Calculated properties

formula	symmetry	case	experimental value	theory	result
anti-Ruddlesden-Popper Ca4Sb2O	#139	-	-	r2SCAN	B_0 54 GPa
Cs2InGaF6	Fm-3m	-	-	r2SCAN	heat of formation -2.8 eV atom⁻¹
Sn2KI5	#46	-	-	r2SCAN+rVV10	calculated band-gap energy 1.8 eV
AlFe3Co2O8	#160	-	CoAl0.5Fe1.5O4 (alloy, spinel, Fd-3m): ordered moment = 3.81 μB (for Fe, 295 K, octahedral B site, neutron diffraction)	PBE+U	highest magnetic moment on any atom 3.88 Bohr magnetons; magnetization 1.16 T; E(lowest non-FM order) − E(FM) -79 meV per magnetic atom
CaCu3O4	P4/mmm	-	-	r2SCAN	heat of formation -1.3 eV atom⁻¹
LaTa8N	I4/mmm	-	-	r2SCAN	net spin moment 0.0 μ_B/atom
Sn2FeZnO6	#1	-	-	r2SCAN+U	calculated minimum vertical gap between the valence and conduction bands 0.69 eV
FeLaSrO4	#123	-	-	r2SCAN linear response, mean field	linear-response MFA antiferromagnetic transition temperature T_N 1150 K
Ba2NaSb	#225	-	-	r2SCAN+rVV10	heat of formation -0.7 eV atom⁻¹
CsLiBr2	P4/nmm	-	-	DD-r2SCANH with spin-orbit coupling	calculated band-gap energy 7.2 eV
defect chalcopyrite zinc indium selenide	-	-	-	r2SCANh	heat of formation -0.8 eV atom⁻¹
BaAg2TiS4	I-42m	-	-	r2SCAN	crystal density 4.55 g/cm³; E_hull (compound itself excluded from the hull) 9 meV per atom; cohesive energy 4.28 eV atom⁻¹
NbO2F (niobium dioxide fluoride)	#38	-	NbO2F (ReO3 type, Pm-3m): optical gap = 3.1 eV (diffuse reflectance)	r2SCAN+D4	calculated band-gap energy 2.2 eV
Ti2ZrO	#65	-	-	r2SCAN	crystal density 5.69 g/cm³; cohesive energy 6.03 eV atom⁻¹; DOS at E_F 0.572 per eV per atom
GaCu2Te3	#9	-	-	r2SCAN+rVV10	atomic volume 26 Å3/atom
Mo6Li3S8	#146	-	-	r2SCAN	crystal density 4.83 g/cm³; E_hull (compound itself excluded from the hull) 31 meV per atom; cohesive energy 4.66 eV atom⁻¹; DOS at E_F 0.40 per eV per atom
Tc2MnNiO6	#146	-	-	r2SCAN	atomic volume 11 Å3/atom
CoCO3 (cobaltous carbonate)	#167	-	-	a study of an altermagnet's splitting in HSE06 (with r2SCAN+U+rVV10's k-mesh correction)	mean altermagnetic spin-splitting energy calculated with the HSE06 hybrid functional 0.048 eV
RbNaP2O6	C2	-	-	r2SCAN	atomic volume 16 Å3/atom
GaTiCu2	#225	-	-	r2SCANh	atomic volume 13 Å3/atom
Zr3Ta5V16	P-43m	no spin	-	r2SCAN	crystal density 8.92 g/cm³; cohesive energy 5.51 eV atom⁻¹; DOS at E_F 1.781 per eV per atom
Ga2Rh3Sr	#191	-	-	PBEsol	atomic volume 17 Å3/atom
NiAsP	Cc	-	-	PBE	calculated band-gap energy 0.5 eV
Fe5LaAs3	#11	-	-	r2SCAN	heat of formation -0.4 eV atom⁻¹
PdLi2F5	#15	-	-	r2SCAN	net spin moment 0.0 μ_B/atom
Mn2VSe3	R3m	-	-	r2SCAN	calculated band-gap energy 0.7 eV
AlFeZn3O6	#160	-	-	r2SCAN+U	highest magnetic moment on any atom 3.69 Bohr magnetons; magnetization 0.00 T; E(lowest non-FM order) − E(FM) -292 meV per magnetic atom
BiAgBa	#194	-	volume = 32.39 Å³/atom (diffraction)	r2SCAN	atomic volume 34 Å3/atom
Y4Ce3O12	#2	no spin	-	r2SCAN	heat of formation -3.8 eV atom⁻¹
RbOH (rubidium hydroxide)	#36	-	-	r2SCAN+rVV10, quasi-harmonic to first order	average linear CTE at 300 K (r2SCAN) 41.8 ×10⁻⁶ K⁻¹; mode-averaged Grüneisen parameter at 300 K calculated with the r²SCAN functional 1.78; (∂P/∂T)_V at 300 K (r2SCAN) 3.35 MPa/K
Sn2LiNaS5	#20	-	-	r2SCAN	heat of formation -0.8 eV atom⁻¹
Ti2CrKO6	#12	-	-	r2SCAN+U	highest magnetic moment on any atom 2.37 Bohr magnetons; magnetization 0.00 T; E(lowest non-FM order) − E(FM) -1.3 meV per magnetic atom